{"formula": "Y4N2STe2", "sg": "C2/m", "case": "+1.6% uniaxial strain along [001]", "xc": "HSE06", "maximum distance from Y to its first-shell neighbors [Å]": 2.339, "mean transverse strain ε_trans [%]": -0.423}
{"formula": "BSe", "sg": "R-3m", "case": "at 4 GPa", "xc": "rev-vdW-DF2", "directionally averaged hole effective mass (harmonic mean) [m_0]": 0.449}
{"formula": "Ni7Mg", "sg": "Fm-3m", "xc": "r²SCAN", "remark": "doubtful", "mean atomic volume [Å³ per atom]": 11.0}
{"formula": "SeS", "sg": "P1", "case": "+2% biaxial strain in the (001) plane", "xc": "HSE06+D3", "theoretical band-gap energy [eV]": 2.77}
{"formula": "Pd2CuSn", "sg": "Fm-3m", "xc": "r²SCAN", "theoretical band-gap energy [eV]": 0.00}
{"formula": "CaAu2GeS2Se2", "sg": "C2", "case": "-1.2% biaxial strain in the (100) plane", "xc": "r2SCAN+D3(BJ)", "mean atomic volume [Å³ per atom]": 24.3}
{"formula": "Sr2GeO4", "sg": "Ama2", "xc": "HLE16", "me* [m_0]": 0.56}
{"formula": "Re2Co3Zn", "sg": "P-3m1", "xc": "r²SCAN", "enthalpy of formation [eV per atom]": 0.14}
{"formula": "AuVO3", "sg": "R-3", "xc": "EV93", "directionally averaged hole effective mass (harmonic mean) [m_0]": 1.653, "median of the optical transition energies [eV]": 3.206}
{"formula": "alpha-GeSe", "case": "+0.75% uniaxial strain along [010]", "xc": "QSGW", "theoretical smallest direct gap [eV]": 1.502, "measured": "unstrained GeSe (Pnma): smallest direct gap = 1.15 eV (single crystal, room-temperature absorption)"}
{"formula": "La3Au2Pb4", "sg": "C2/m", "xc": "r2SCAN+SOC", "density of states N(E) averaged over approximately EF ± 0.2 eV [states/eV per atom]": 0.450}
{"formula": "SiO2", "sg": "P21/c", "xc": "optB86b-vdW", "theoretical smallest direct gap [eV]": 5.499, "measured": "SiO2 (P42/mnm): optical gap = 8.75 eV (single crystal, 290 K, optical absorption threshold)"}
{"formula": "CdIn2SiO6", "sg": "R3", "case": "+1.5% uniaxial strain along [0001]", "xc": "r²SCAN", "a [Å]": 5.394, "c-axis lattice parameter [Å]": 26.87, "crystallographic density Dx [g/cc]": 6.859, "mean nearest-neighbour distance [Å]": 1.914, "smallest first-neighbour distance of indium [Å]": 2.077, "maximum distance from In to its first-shell neighbors [Å]": 2.336}
{"formula": "CoIr3", "sg": "Pm-3m", "case": "-2.4% biaxial strain in the (001) plane", "xc": "WC", "density of states N(E) averaged over approximately EF ± 0.2 eV [states/eV per atom]": 1.385, "Fermi velocity averaged over the Fermi surface [10⁵ m/s]": 4.098}
{"formula": "Zr4MnCu", "sg": "P4/mmm", "xc": "PET-OMat-S (machine-learned potential)", "frequency of the lowest Γ-point optical mode (negative values denote imaginary frequencies) [cm^-1]": 52.45}
{"formula": "Ti2Ag", "sg": "I4/mmm", "case": "+1.5% uniaxial strain along [100]", "xc": "SevenNet-l3i5 (machine-learned potential)", "E_strained − E_unstrained [meV atom⁻¹]": 0.633, "longitudinal stress in uniaxial tension (+) or compression (−) [GPa]": 0.770}
{"formula": "Ge3Si2C", "sg": "P3m1", "case": "+3% shear strain between [11-20] and [0001]", "xc": "GFN1-xTB (tight binding)", "density of states N(E) averaged over approximately EF ± 0.2 eV [states/eV per atom]": 0.064, "E_strained − E_unstrained [meV atom⁻¹]": 1.385, "σ_shear [GPa]": 0.785}
{"formula": "Ti3Ir2NiIn2Si", "sg": "Ama2", "xc": "r²SCAN", "mean atomic volume [Å³ per atom]": 15.6}
{"formula": "ordered Hg0.125Cd0.375Zn0.5Te", "sg": "R3m", "xc": "PBEsol", "theoretical smallest direct gap [eV]": 0.490}
{"formula": "Sc4BiS3", "sg": "I4/mmm", "case": "-1% uniaxial strain along [110]", "xc": "PET-OMAD-S (machine-learned potential)", "E_strained − E_unstrained [meV atom⁻¹]": 0.581, "longitudinal stress in uniaxial tension (+) or compression (−) [GPa]": -0.963}
{"formula": "ordered CrCo4In2.5Ga0.5", "sg": "I4/mmm", "xc": "SevenNet-0 (machine-learned potential)", "remark": "doubtful: it relaxed to a cell whose proportions differ from the given one's by over 8%", "mean atomic volume [Å³ per atom]": 13.8}
{"formula": "CsTaCl6", "sg": "R-3", "xc": "PBEsol", "me* [m_0]": 1.17}
{"formula": "Ta2WCo9", "sg": "R3m", "xc": "EAM (force field)", "bulk modulus [GPa]": 212}
{"formula": "Na2HgSiSe3Te", "sg": "Cm", "xc": "PBEsol", "theoretical band-gap energy [eV]": 0.45}